Computed values

1. the gas-phase dissociative ionization e⁻ + WSCl3 → WSCl2⁺ + Cl + 2 e⁻: ωB97M-V//ωB97X-D3(BJ) (remark: not checked against measurements) thermochemical threshold energy at 0 K 12.12 eV
2. electron-impact fragmentation of CH<sub>2</sub>FCl gas into the cation CH<sub>2</sub>F⁺ and the atomic anion Cl⁻: B2GP-PLYP-D3(BJ)//ωB97X-D3(BJ) (remark: not checked against measurements) thermochemical threshold energy at 0 K 8.99 eV
3. initially adsorbate-free W(110) slab with F added at an areal density of 10.6 nm⁻², recoil ejection of F from the surface, F recoil perpendicular to and away from the surface, outermost site, 2 F–W surface bonds, cell area 0.85 nm², 0 K: r2SCAN meta-GGA mean length of its F-W bonds to the surface (before the kick) 2.10 Å, Bader charge of the kicked F (before the kick) -0.63 e, mean Bader charge of the W bonded to it (before the kick) 0.54 e
4. O at the Σ5 (210)[001] symmetric tilt grain boundary in fcc Cu, interstitial, 3.5 solute atoms per nm²: LAK + Landauer transport (remark: the same calculation in r2SCAN missed its lab check on pure metals' clean boundaries) specific resistance added to the clean boundary's 0.477 fΩ m², specific resistance 0.623 fΩ m², mean electron reflection probability 41.8 %, Landauer conductance per area 0.6714 ×10¹⁵ S/m²
5. SiCl adsorbed on Mo(110), simulation cell of 1.12 nm² in the surface plane: RPBE//rev-vdW-DF2 (remark: at best metastable in rev-vdW-DF2) mean formation energy per adsorbate (0.9 per nm², against SiH4(g), HCl(g) and H2(g)) -2.03 eV, mean formation energy per adsorbate (12.5 per nm², against SiH4(g), HCl(g) and H2(g)) -0.70 eV
6. scandium rhodium germanide (ScRhGe) (P-62m), r2SCAN-optimized geometry: HSE06 + Boltzmann transport with a constant mean free path (remark: the same calculation in r2SCAN missed its lab check; the mean Hall coefficient's sign depends on the scattering that is assumed; so anisotropic that a polycrystal's value can lie far from the mean) ordinary weak-field Hall coefficient at 295 K (negative if electron-like) (field along a) 10.1 ×10⁻¹⁰ m³/C, ordinary weak-field Hall coefficient at 295 K (negative if electron-like) (field along c) 21.2 ×10⁻¹⁰ m³/C, ordinary weak-field Hall coefficient at 295 K (negative if electron-like) (averaged over directions) 13.8 ×10⁻¹⁰ m³/C
7. gas-phase dissociation GeH2I⁺ → GeH2⁺ (as loosely held pieces) + I: ωB97M-V//ωB97X-D3(BJ) (remark: not checked against measurements) dissociation energy at 0 K 2.75 eV
8. Cl_ad on Al<sub>3</sub>Sc(111) (mixed Al/Sc termination), Cl at 1.1 at./nm², strongest binding site: BEEF-vdW on rescaled rev-vdW-DF2 geometries (remark: the same calculation in rev-vdW-DF2 missed its lab check on pure metals) adsorption energy (Cl taken from gaseous HCl minus ½ H2, negative if exothermic) -1.57 eV
9. Si(100)-(2×1):Cl with Cl–Si–Si–Cl dimers, surface Si atom (bonded to 3 Si, and to O of the adsorbate; 3.1 Å below the adsorbate-free surface's top heavy atom; one of 4 alike) beside reacted RuO4 (split into Ru (on Si) and 4 × O (on Si)), surface coverage 0.85 nm⁻²: HSE06 ΔSCF on r2SCAN+rVV10 geometries (remark: its lab check passed, but had no case like this; other products may be lower) core-level Si 2p3/2 binding energy (from the vacuum level of the adsorbate-free surface, calibrated to one measured line) 105.72 eV, core-level Si 2p3/2 binding-energy shift (relative to the substrate's own line) 0.65 eV
10. SrSn intermetallic (Cmcm), c < a < b setting: r2SCAN meta-GGA lattice constant a 5.093 Å, lattice constant b 12.085 Å, lattice constant c 4.534 Å [lab value: a = 5.064, b = 12.04, c = 4.494 Å (diffraction, on the paper's own axes)]
11. ionizing electron–VO(OH) collision in the gas phase that yields the VO cation, a neutral OH fragment and 2 free electrons: B2GP-PLYP-D3(BJ)//ωB97X-D3(BJ) (remark: not checked against measurements) thermochemical threshold energy at 0 K 11.69 eV
12. hcp Ru(0001) with one adsorbed Ta atom per cell, 101 Å² surface cell: r2SCAN meta-GGA mean Ru-Ta bond length between added atoms and the substrate 2.39 Å
13. (101) surface of α-cristobalite SiO<sub>2</sub> with 4.9 Q³ silanols/nm², band of the O-H stretch of OH bonded to Hf (the 2nd highest in wavenumber of 3 such; one mode per cell) at the reacting site before the step Hf-O-H* + SiCl4 → Hf-O-SiCl3* + HCl (earlier: HfCl4 binds at O-H and loses Cl as HCl, then H2O replaces the grafted group's Cl with OH, releasing HCl (three times)), lateral cell size 1.6 nm²: r2SCAN+rVV10 mean length of the stretching bonds 0.959 Å, Cartesian force constant between the bond's two atoms (along the bond) 51.2 eV/Å²
14. gas-phase reaction Ga(tBu)Cl2 → GaHCl2 + Me2C=CH2: r2SCAN-D4//PBE0-D3(BJ) (remark: not checked against measurements) reaction enthalpy at 298 K 102.0 kJ/mol
15. bare TiN(100) surface, reaction Ru(tmm)(CO)3 → Ru(tmm)(CO)2* + CO* (Ru(tmm)(CO)3 = tricarbonyl(trimethylenemethane)ruthenium) at a full inhibitor layer of 1-hexyne (bound by BuCCH → C6H9* + ½ H2; 5.6 per nm²), 1.78 nm² periodic slab, gas held at 10 Pa: transition-state theory on r2SCAN+rVV10 (remark: not checked against measurements; a higher saddle may lie on the way; a spectator ligand has slipped on or left its metal; an unconfirmed saddle; its electronic state is in doubt; the inhibitors move aside, over an unknown barrier; with estimated vibrations) Arrhenius activation energy of the reaction from the adsorbed state (250 °C) 2.47 eV, log10 of the prefactor of the reaction from the adsorbed state in s⁻¹ (250 °C) 11.3, log10 of the rate constant of the reaction from the adsorbed state in s⁻¹ (250 °C) -12.5, log10 of the forward rate per site in s⁻¹, ignoring the reverse reaction (250 °C) -23.2
16. amorphous InGaZnO4 of low density (5.24 g/cm³), Ga atom (bonded to 4 O; 3.24 Å from the defect) at interstitial H (charge -1; as a hydroxyl; nearest metals Zn at 2.4 Å, In at 2.6 Å, In at 3.0 Å, Ga at 3.2 Å and Ga at 3.2 Å): r2SCAN meta-GGA (remark: not checked against measurements; a learned potential made the glass; metals trap two of the electrons, and in HSE06 such forms are almost never as stable as charge +1; includes a lasting rearrangement of the glass; without the cell's charged background, about 0.2 eV higher per unit of positive charge; with the core hole its sign may differ) initial-state Ga 1s binding-energy shift (relative to its element's mean in the defect-free film) 0.31 eV, initial-state Ga 1s binding-energy shift (relative to the same atom without the defect) 0.05 eV
17. isolated neutral Ge–Ir diatomic system, screened-to-unscreened ratio of the internuclear potential, for the lowest state found: scalar-relativistic r2SCAN (remark: not checked against measurements) screening function (0.8 Å apart) 0.0111, screening function (0.9 Å apart) 0.00763
18. gas-phase dissociative ionization e⁻ + Ir(MeCp)(C2H4)2 → Ir(MeCp)(C2H4) + C2H4⁺ + 2 e⁻: r2SCAN-D4//ωB97X-D3(BJ) (remark: not checked against measurements) thermochemical threshold energy at 0 K 12.32 eV
19. amorphous In-Ga-Zn-O (In:Ga:Zn = 1:3:2), Ga atom (with a share of the trapped electrons; neighbours O at 1.87, 1.89 and 1.95 Å; nearest metal Zn at 2.57 Å; 1.38 Å from the defect) at an O vacancy (charge 0; the missing O was bonded to 1 In, 1 Ga and 2 Zn; nearest metals Ga at 1.4 Å, Zn at 1.4 Å, In at 2.5 Å, Zn at 2.7 Å and Zn at 3.4 Å): r2SCAN meta-GGA (remark: such values missed their lab check; a learned potential made the glass) quadrupole coupling C_Q of ⁷¹Ga -24.2 MHz, field-gradient asymmetry η 0.45
20. isolated neutral Cr–Os diatomic system, ΔE = E<sub>pair</sub> − ΣE_atom, lowest electronic state identified: scalar-relativistic r2SCAN (remark: not checked against measurements; lacks spin-orbit coupling, which matters here) interaction energy (1.6 Å apart) 1.357 eV, interaction energy (1.8 Å apart) -1.413 eV, interaction energy (2 Å apart) -2.091 eV
21. polar o-phase of HfO<sub>2</sub> (Pca2_1) with Sn substituting 3.12% of the cations and 1.56% of the O sites left vacant without charge compensation, no applied stress, random alloy modelled by one Hf<sub>31</sub>SnO<sub>63</sub> SQS, single-domain, axis convention: 1 the longest axis, 3 parallel to P on the fluorite-referenced branch: r2SCAN+rVV10 (remark: not checked against measurements) piezoelectric constant d33 -1.8 pm/V, piezoelectric constant d31 -2.9 pm/V, piezoelectric constant d32 -2.3 pm/V, piezoelectric constant d15 -2.9 pm/V, piezoelectric constant d24 6.7 pm/V, piezoelectric constant d33,f of a clamped film (along c) -3.34 pm/V
22. gaseous IrHCl2, name: dichlorohydridoiridium: ωB97M-V without VV10//ωB97X-D3(BJ) dipole moment 0.16 D
23. H interstitial at the interface of coherently strained Si<sub>0.75</sub>Ge<sub>0.25</sub> on Si(001), 4.1 Å on the Si side of interface 1, coordinated by 2 Si at charge +1 and by 1 Si at charge -1: TASK (remark: one site in one model; a metastable level in HSE06; its depth differs with its charge; the same calculation in HSE06 missed its lab check) transition level above valence band of Si0.75Ge0.25 (+1/0) 0.47 eV
24. gallium dangling bond back-bonded to three nitrogen atoms near the interface of Si<sub>3</sub>N<sub>4</sub> on polar Al<sub>0.25</sub>Ga<sub>0.75</sub>N faces, 0.6 Å into the Al0.25Ga0.75N from interface 1, the metal face, (0001), of Al0.25Ga0.75N against Si3N4, total charge 0, reaction: Ga• + H2O → Ga-OH + H: r2SCAN + transition-state theory with a kT/h prefactor (remark: one path at one site in one model; the bonds that change differ from those named; a higher saddle may be missing; the products have a lower arrangement; not checked against measurements) log10 of the zero-point-corrected reverse rate per second (at 125 °C) 3.2, log10 of the zero-point-corrected reverse rate per second (at 400 °C) 7.4
25. atomic B adsorbed on Co/Si-terminated CoSi(100): rev-vdW-DF2 (remark: this method missed its lab check) formation energy (against BH3(g) and H2(g)) 0.07 eV
26. gallium arsenide (GaAs) (F-43m), Tl substituting for Ga at an extrinsic stacking fault (ESF) on (111), charge state 0, relative to its bulk site: HSE06 on r2SCAN geometries (VASP) (remark: not checked against measurements) site energy (1.2 Å from the fault's middle towards the anion face, in cubic stacking) 0.002 eV, site energy (2.0 Å from the fault's middle towards the cation face, in hexagonal stacking) -0.030 eV
27. t-ZrO<sub>2</sub>, Ag interstitial: r2SCAN with HSE06 band edges (remark: a lower state may be missing; a charge may not be stable; such peaks were too low in GaN) emission peak if radiative (electron capture at charge +2) 3.10 eV
28. Mo(H<sub>2</sub>O)(NH) adsorbed on the Mo/N-terminated (001) surface of β-Mo<sub>2</sub>N: r2SCAN+rVV10//rev-vdW-DF2 (remark: the same calculation in rev-vdW-DF2 missed its lab check) formation energy (against Mo(s), NH3(g), H2O(g) and H2(g)) -0.05 eV
29. aluminum antimonide (AlSb) (F-43m), ISF lying in the (111) plane, stretched by 3% perpendicular to the plane, with the work term for that constant stress included: HSE06 on r2SCAN geometries step in an electron's potential energy across the fault (going towards the cation face) 0.006 eV
30. Cl_O defect in a-In-Zn-O (In/Zn = 1/2), at an O site originally bonded to Zn at 2.02 Å, In at 2.09 Å, In at 2.13 Å, Zn at 2.22 Å, Fermi level at the conduction band minimum, against ½Cl2 and ½O2: HSE06 hybrid DFT (remark: a learned potential made the glass; not checked against measurements; one site in one model; may include the glass's own relaxation; the ion has left its site, so it's more like an interstitial near a neutral vacancy) formation energy (charge -1) 1.99 eV
31. amorphous In-Ga-Zn-O (In:Ga:Zn = 1:2:1), Ga atom (bonded to 4 O; 3.37 Å from the defect) at an O vacancy (charge +2; the missing O was bonded to 3 Ga; nearest metals Ga at 2.0 Å, Ga at 2.1 Å, Ga at 2.2 Å, Zn at 2.7 Å and Zn at 3.1 Å): LAK on r2SCAN geometries (remark: such values missed their lab check; a learned potential made the glass) quadrupole coupling C_Q of ⁷¹Ga -10.5 MHz
32. gaseous HfCp2(NH2)2⁻, doublet, anion of: diamidobis(cyclopentadienyl)hafnium: ωB97X-D3(BJ) (remark: more diffuse functions might bind the anion more; the ion is at best metastable) Hirshfeld charge on the Hf atom 0.48 e, Hirshfeld charge on each cyclopentadienyl ligand -0.41 e, Hirshfeld charge on each amido ligand -0.33 e, Hirshfeld spin population on the Hf atom 0.51, Hirshfeld spin population on each cyclopentadienyl ligand 0.20, Hirshfeld spin population on each amido ligand 0.04